DFT results

Task: estimate the AM05 result for Ge2SSe (R-3m) (remark: without LO-TO splitting).
Answer: highest phonon wavenumber at q = 0 (without LO–TO splitting) 201 cm⁻¹

Q: What does r2SCAN meta-GGA give for ordered In0.2Al0.8N (R-3m) (at 4 GPa) (remark: without LO-TO splitting)?
A: The highest phonon wavenumber at q = 0 (without LO–TO splitting) is 832 cm⁻¹.

Q: What does r2SCAN meta-GGA give for NiLa2Ba (R3m) (remark: without LO-TO splitting)?
A: The highest phonon wavenumber at q = 0 (without LO–TO splitting) is 143 cm⁻¹.

Task: estimate the PET-OMAD-S (machine-learned potential) result for ZnCuAgSiTe4 (I-4) (remark: without LO-TO splitting).
Answer: highest phonon wavenumber at q = 0 (without LO–TO splitting) 335 cm⁻¹

Task: estimate the DFT (PBEsol) result for alpha-GeTe (R3m) (remark: without LO-TO splitting).
Answer: highest phonon wavenumber at q = 0 (without LO–TO splitting) 120 cm⁻¹
Measurements on it find a highest zone-centre phonon of 127 cm⁻¹ (rhombohedral ferroelectric, Raman scattering).

Q: What does DFT (PBEsol) give for Cu2ZnSiS2Se2 (Fmm2) (-3% biaxial strain in the (001) plane, other dimensions held) (remark: without LO-TO splitting)?
A: The highest phonon wavenumber at q = 0 (without LO–TO splitting) is 491 cm⁻¹.

Q: What does WC give for Ni2ZrSi2 (I4/mmm) (remark: without LO-TO splitting)?
A: The highest phonon wavenumber at q = 0 (without LO–TO splitting) is 509 cm⁻¹.

Q: What does DFT (PBEsol) give for ordered In0.8Al0.2N (R3m) (-3% uniaxial strain along [1-100]) (remark: without LO-TO splitting)?
A: The highest phonon wavenumber at q = 0 (without LO–TO splitting) is 742 cm⁻¹.

Task: estimate the r2SCAN meta-GGA result for FeIr2Mg3 (P4/mmm) (remark: not the ground state; without LO-TO splitting).
Answer: highest phonon wavenumber at q = 0 (without LO–TO splitting) 374 cm⁻¹

Task: estimate the PET-OMat-S (machine-learned potential) result for MgBa4Te5 (R-3m) (remark: without LO-TO splitting).
Answer: highest phonon wavenumber at q = 0 (without LO–TO splitting) 191 cm⁻¹

Task: estimate the DFT (PBEsol) result for Al4Ni (R-3m) (remark: without LO-TO splitting).
Answer: highest phonon wavenumber at q = 0 (without LO–TO splitting) 340 cm⁻¹

Q: What does DFT (PBEsol) give for CoTa4Si (I422) (+0.8% uniaxial strain along [110]) (remark: without LO-TO splitting)?
A: The highest phonon wavenumber at q = 0 (without LO–TO splitting) is 429 cm⁻¹.

Task: estimate the PET-OMat-S (machine-learned potential) result for Ni4Fe (Immm) (-1.5% biaxial strain in the (100) plane) (remark: without LO-TO splitting).
Answer: highest phonon wavenumber at q = 0 (without LO–TO splitting) 280 cm⁻¹

Task: estimate the PET-MAD-S 1.6 (machine-learned potential) result for SnPb3Te4 (C2/m) (remark: without LO-TO splitting).
Answer: highest phonon wavenumber at q = 0 (without LO–TO splitting) 106 cm⁻¹
Measurements on Sn0.25Pb0.75Te (alloy, Fm-3m) find a highest zone-centre phonon of 35.7 cm⁻¹ (film, 300 K, infrared reflectivity).

Task: estimate the HSE06 hybrid DFT result for YAuAgAl (F-43m) (remark: without LO-TO splitting).
Answer: highest phonon wavenumber at q = 0 (without LO–TO splitting) 198 cm⁻¹

Task: estimate the r2SCAN+D3(BJ) result for Zr2TiSe3S3 (P1) (on the lattice of HfZr2Se3S3) (remark: without LO-TO splitting).
Answer: highest phonon wavenumber at q = 0 (without LO–TO splitting) 314 cm⁻¹

Task: estimate the PET-OMat-S (machine-learned potential) result for Nb2SrBaO6 (Fm-3m) (at 10 GPa) (remark: without LO-TO splitting).
Answer: highest phonon wavenumber at q = 0 (without LO–TO splitting) 822 cm⁻¹

Task: estimate the PET-OMAD-S (machine-learned potential) result for Nb4W (C2/m) (remark: without LO-TO splitting).
Answer: highest phonon wavenumber at q = 0 (without LO–TO splitting) 195 cm⁻¹

Task: estimate the DFT (PBEsol) result for FeNiO3 (R-3) (remark: doubtful; without LO-TO splitting).
Answer: highest phonon wavenumber at q = 0 (without LO–TO splitting) 619 cm⁻¹

Task: estimate the MACE-MPA-0 (machine-learned potential) result for NbCrN (P4/nmm) (remark: without LO-TO splitting).
Answer: highest phonon wavenumber at q = 0 (without LO–TO splitting) 525 cm⁻¹

Task: estimate the HSE06 hybrid DFT result for SnGeTiO6 (P312) (on the lattice of SnGeSiO6) (remark: without LO-TO splitting).
Answer: highest phonon wavenumber at q = 0 (without LO–TO splitting) 856 cm⁻¹

Task: estimate the MACE-MPA-0 (machine-learned potential) result for Ag2NiY3 (P4/mmm) (remark: without LO-TO splitting).
Answer: highest phonon wavenumber at q = 0 (without LO–TO splitting) 144 cm⁻¹

Task: estimate the HSE06 hybrid DFT result for ordered LaIn0.75Ga0.25 (R-3m) (remark: without LO-TO splitting).
Answer: highest phonon wavenumber at q = 0 (without LO–TO splitting) 135 cm⁻¹

Task: estimate the r2SCAN meta-GGA result for TaAu3Se4 (P-43m) (remark: without LO-TO splitting).
Answer: highest phonon wavenumber at q = 0 (without LO–TO splitting) 236 cm⁻¹

Task: estimate the PET-OMat-S (machine-learned potential) result for Al4Fe5Si (P4/mmm) (+1.5% biaxial strain in the (110) plane) (remark: without LO-TO splitting).
Answer: highest phonon wavenumber at q = 0 (without LO–TO splitting) 346 cm⁻¹

Q: What does r2SCAN meta-GGA give for MgS (P42/mnm) (-1% biaxial strain in the (110) plane) (remark: without LO-TO splitting)?
A: The highest phonon wavenumber at q = 0 (without LO–TO splitting) is 380 cm⁻¹.
Experiment gives unstrained MgS (Fm-3m) a highest zone-centre phonon of 240 cm⁻¹ (infrared spectroscopy).

Task: estimate the optPBE-vdW result for ZrSSe (P21/m) (+1.5% biaxial strain in the (100) plane) (remark: without LO-TO splitting).
Answer: highest phonon wavenumber at q = 0 (without LO–TO splitting) 295 cm⁻¹

Task: estimate the HSE06 hybrid DFT result for RbAcTe2 (P63/mmc) (remark: without LO-TO splitting).
Answer: highest phonon wavenumber at q = 0 (without LO–TO splitting) 136 cm⁻¹

Task: estimate the rVV10 result for MoBr6 (R-3) (at 4 GPa) (remark: without LO-TO splitting).
Answer: highest phonon wavenumber at q = 0 (without LO–TO splitting) 233 cm⁻¹

Q: What does DFT (PBEsol) give for SnPd2Zr (P63/mmc) (remark: without LO-TO splitting)?
A: The highest phonon wavenumber at q = 0 (without LO–TO splitting) is 204 cm⁻¹.

Task: estimate the PET-OMAD-S (machine-learned potential) result for Lu2SbTe (P4/mmm) (remark: without LO-TO splitting).
Answer: highest phonon wavenumber at q = 0 (without LO–TO splitting) 137 cm⁻¹

Task: estimate the DFT (PBEsol) result for vacancy-ordered double perovskite ZrCs2Br6 (Fm-3m) (on the lattice of Rb2ZrBr6) (remark: without LO-TO splitting).
Answer: highest phonon wavenumber at q = 0 (without LO–TO splitting) 228 cm⁻¹